compound  symmetry  system  method  remark  result  observed
RbCsMgBrCl3  I4mm  +3% biaxial strain in the (001) plane, other dimensions held  DD-r²SCANH  -  computed E_g (direct) 7.789 eV  -
chalcopyrite copper indium selenide  -  -  DFT (PBEsol)  -  Hill shear modulus 22.49 GPa; VRH Young's modulus 60.29 GPa; C11 80.51 GPa; C12 54.00 GPa; C13 54.14 GPa; C33 81.32 GPa  shear modulus = 21.81 GPa (polycrystal, 295 K, from pulse-echo speeds of sound), Young's modulus = 58.94 GPa (polycrystal, 295 K, from pulse-echo speeds of sound)
Ni2AgMo  I-4m2, tetragonal  -  MACE-MPA-0 (machine-learned potential)  -  Hill shear modulus 46.72 GPa; VRH Young's modulus 129.0 GPa; C11 199.9 GPa; C12 181.1 GPa; C13 149.1 GPa; C33 266.4 GPa  -
GaInZnTe2Se2  C2, monoclinic  -  rSCAN  doubtful: it includes the strain energy of another functional's geometry  ΔE_mix vs. C2 ZnIn2Te2Se2 and C2 ZnGa2Te2Se2 8.223 meV atom⁻¹  -
In3CdNa2Ba6  Immm, orthorhombic  -  hybrid DFT (HSE06)  doubtful: it includes the strain energy of another functional's geometry  ΔE_f -0.29 eV/atom  -
TiLi2K2Se4  C2/m, monoclinic  -  PET-OMat-S (machine-learned potential)  -  lowest optical phonon frequency at Γ (imaginary shown as negative) -122.0 cm⁻¹  -
Sn2PtSSe5  P3m1  at 4 GPa  rVV10  -  atomic volume 22.6 Å³ per atom  -
InBi2O4F  C2/m, monoclinic  -  DFT (r2SCAN)  -  lattice parameter a 10.64 Å; b 3.423 Å; unit-cell parameter c 6.812 Å; crystal density 9.084 g cm⁻³; average nearest-neighbor distance ⟨d_NN⟩ 2.268 Å; β (conventional cell) 114.9 °  -
TiNi4Cu  F-43m  -  DFT (PBEsol)  -  compression modulus 207 GPa  -
IrRuMoO6  P3m1, trigonal  +1% biaxial strain in the (0001) plane, other dimensions held  mBEEF  -  magnetic moment 0.22 μB per atom  -
In3Sc2YSe6  C2/m, monoclinic  -  DFT (PBEsol)  doubtful: it relaxed to a cell whose proportions differ from the given one's by over 8%  compression modulus 46 GPa  -
Sn2AuNi  P-3m1, trigonal  -  PET-OMat-S (machine-learned potential)  -  lowest optical phonon frequency at Γ (imaginary shown as negative) 84.74 cm⁻¹  -